Calculated properties

Compound & Space group & Case & Functional & Atomic volume [Å3/atom] & experimental value \\
\hline
trigonal Nb$_{2}$C & P$\bar{3}$m1, No. 164 & - & DFT-HSE06 & 13.9 & - \\
monoclinic Sb$_{2}$AsS$_{2}$ & C2/m, No. 12 & - & r2SCAN+D3(BJ) & 24.4 & volume 24.04 Å³/atom (diffraction) \\
Al5N2As3 & R3m & - & DFT-r2SCAN & 17.4 & - \\
monoclinic TaNbV$_{3}$ & Cm, No. 8 & at 9 GPa & SevenNet-0 (machine-learned potential) & 14.9 & - \\
tetragonal Ti$_{3}$ReNi$_{2}$ & P4/mmm, No. 123 & +1.5% uniaxial deformation along [100] & r2SCAN+rVV10 & 13.9 & - \\
rhombohedral Au$_{2}$Ag$_{3}$ & R$\bar{3}$m, No. 166 & - & EAM (force field) & 16.8 & - \\
trigonal NaCaLaBr$_{6}$ & P3, No. 143 & -0.75% (11$\bar{2}$0) biaxial strain & PET-OMat-S (machine-learned potential) & 28.6 & - \\
rhombohedral Al$_{5}$N$_{4}$Sb & R3m, No. 160 & - & PET-MAD-S 1.6 (machine-learned potential) & 13.5 & - \\
tetragonal Sr$_{3}$In$_{2}$O$_{6}$ & I4/mmm, No. 139 & - & SevenNet-0 (machine-learned potential) & 16.3 & - \\
tetragonal W$_{2}$SnP & P4mm, No. 99 & - & r2SCAN+rVV10 & 16.4 & - \\
rhombohedral ordered MgS$_{0.25}$Se$_{0.25}$Te$_{0.5}$ & R3m, No. 160 & - & PET-OMat-S (machine-learned potential) & 29.5 & - \\
orthorhombic B$_{4}$PAs$_{2}$Sb & Pmm2, No. 25 & +1% (100) biaxial strain & PBEsol+D3(BJ) & 13.9 & - \\
MgO2 & Immm & - & DFT-PBEsol & 9.5 & - \\
B2 NiMn & - & - & MACE-MPA-0 (machine-learned potential) & 12.6 & volume 13.23 Å³/atom (diffraction) \\
trigonal KNaTeCl$_{6}$ & P312, No. 149 & - & rMS-RPBEl & 36.1 & - \\
orthorhombic KLi$_{2}$F$_{3}$ & Immm, No. 71 & - & DFT (LDA) & 10.8 & - \\
trigonal Pb$_{2}$SnS$_{2}$Te & P$\bar{3}$m1, No. 164 & - & DFT-PBEsol & 27.3 & - \\
In4GaN5 & Immm & - & MS-PBEl & 12.2 & - \\
trigonal Mg$_{6}$S$_{5}$Se & P$\bar{3}$m1, No. 164 & - & DFT-HSE06 & 18.0 & - \\
orthorhombic BaAgSO & Pmmm, No. 47 & - & DFT-r2SCAN & 22.1 & - \\
cubic Cs$_{2}$TiBr$_{6}$ & Fm$\bar{3}$m, No. 225 & - & PET-OMat-S (machine-learned potential) & 37.8 & - \\
orthorhombic ordered Mg$_{0.5}$Cd$_{0.25}$Zn$_{0.25}$Se & Amm2, No. 38 & - & DFT-HSE06 & 26.1 & - \\
TiSi3O8 & Pmmm & - & DFT-r2SCAN & 8.5 & - \\
chalcopyrite MgGeP$_{2}$ & - & - & DFT (LDA) & 21.5 & - \\
rhombohedral Zn$_{3}$MoO$_{6}$ & R3, No. 146 & -2% (0001) biaxial strain & DFT-PBEsol & 10.4 & - \\
rhombohedral SrAg$_{2}$Ga & R$\bar{3}$m, No. 166 & +1.6% uniaxial deformation along [1$\bar{1}$00] & DFT-HSE06 & 25.3 & - \\
TlInBi2S4 & R-3m & 1 + 1 superlattice & PET-OMat-S (machine-learned potential) & 27.2 & - \\
rhombohedral ordered Cs$_{0.5}$K$_{0.5}$Br & R$\bar{3}$m, No. 166 & at 3 GPa & DFT-r2SCAN & 36.1 & - \\
Sc2CuGa & P4/mmm & - & PET-OMAD-S (machine-learned potential) & 17.5 & - \\
monoclinic P$_{2}$Se & C2/m, No. 12 & - & rVV10 & 24.2 & - \\
orthorhombic ordered Mg$_{0.25}$Cd$_{0.75}$S$_{0.25}$Te$_{0.75}$ & Amm2, No. 38 & - & DFT-r2SCAN & 32.2 & - \\
SeTe2 & P1 & - & HSE06+D3 & 32.5 & - \\